Calculated properties

Crystal; Symmetry; System; Functional; Remark; Result; expt.
tetragonal C5H12O4; I-4; -; DFT-HSE06; -; calculated VBM–CBM gap 6.91 eV; -
tetragonal Zn2NiSc3; P4/mmm; -; DFT-r2SCAN; -; volume 17.5 Å3/atom; -
orthorhombic Pt2Mo; Immm; P = 4 GPa; HSE12s; -; volume 14.6 Å3/atom; Pt2Mo (Immm) at ambient pressure: volume = 14.77 Å³/atom (diffraction)
tetragonal NiK2Cl5; I4mm; -; DFT (LDA); doubtful: it includes the strain energy of another functional's geometry; heat of formation -1.45 eV/atom; -
Ga5Al2P5Sb2; R3m; -; GFN1-xTB (tight binding); -; volume 23.6 Å3/atom; -
rhombohedral InGdSe2; R-3m; -; WC; -; highest spin magnetic moment among all atomic sites 6.924 Bohr magnetons; -
cubic W; Pm-3n; ε_[111] = -1%, uniaxial; SevenNet-l3i5 (machine-learned potential); -; "ΔE vs. the undeformed cell 0.966 meV per atom; uniaxial stress (tension positive) -1.877 GPa"; -
cubic PbCoNi2; F-43m; -; SevenNet-0 (machine-learned potential); -; "C11 131.4 GPa; C12 149.8 GPa; C44 25.41 GPa"; -
orthorhombic Cd3Ni6V2Ta; Cmmm; -; AM05; -; density of states within about 0.4 eV of the Fermi energy 0.840 states/eV per atom; -
In4Al2P3As3; P3m1; -; DFT-HSE06; -; "calculated lowest direct bandgap 1.357 eV; orientationally averaged effective hole mass (harmonic average) 0.192 m₀"; -
hexagonal Ga2PdPtZr2; P-6m2; -; DFT-r2SCAN; -; heat of formation -0.89 eV/atom; -
Mg5FeS6; C2/m; -; TASK; -; net magnetization 0.33 μB/atom; -
Cu2HgGeSeTe3; Cm; -; DFT-PBEsol; -; density of states within about 0.2 eV of the Fermi energy 0.075 states/eV per atom; -
monoclinic PdNb3O8; Cm; -; DFT-HSE06; -; calculated VBM–CBM gap 0.00 eV; -
monoclinic C7H10O5; P2_1; P = 0.5 GPa; DD-RSH-CAM; -; calculated lowest direct bandgap 9.684 eV; -
trigonal ZnCo3Mn5Nb3; P3m1; -; BLYP; -; net magnetization 0.11 μB/atom; -
cubic FeTiSi2; Fm-3m; -; OFR2; -; heat of formation -0.17 eV/atom; -
rhombohedral Co6Ir; R-3m; -; DFT-r2SCAN; -; "density of states within about 0.2 eV of the Fermi energy 0.820 states/eV per atom; spin polarization ratio near the Fermi energy -64.27 %; highest spin magnetic moment among all atomic sites 2.025 Bohr magnetons"; -
monoclinic La5P4Sb; C2/m; +0.5% equibiaxial strain in (001); DFT-PBEsol; -; "cell parameter a 14.32 Å; unit-cell parameter b 4.298 Å; c-axis lattice parameter 10.52 Å; ρ 5.550 g/cm³; average distance from each atom to its closest neighbor 2.983 Å; minimum first-shell distance around Sb 3.138 Å"; -
tetragonal La4O3; I4/mmm; +1% equibiaxial strain in (001); SevenNet-0 (machine-learned potential); -; "ΔE vs. the undeformed cell 2.125 meV per atom; ⟨σ_∥⟩ (tension positive) 1.670 GPa"; -
orthorhombic MoWSe4; Cmm2; -; vdW-DF-cx; -; calculated lowest direct bandgap 1.438 eV; MoWSe4 (alloy, P63/mmc): smallest direct gap = 1.6 eV (80 K, reflectance)
tetragonal SiPd2; I4/mmm; -; DFT-PBEsol; -; heat of formation -0.59 eV/atom; SiPd2 (P-62m): formation enthalpy = -240 kJ/mol (298 K)
trigonal Hf3Br2Cl4; P3m1; -; BEEF-vdW; -; heat of formation -1.46 eV/atom; -
tetragonal AgLaOSe; P4/nmm; -; PBEsol+SOC; -; orientationally averaged effective hole mass (harmonic average) 0.389 m₀; -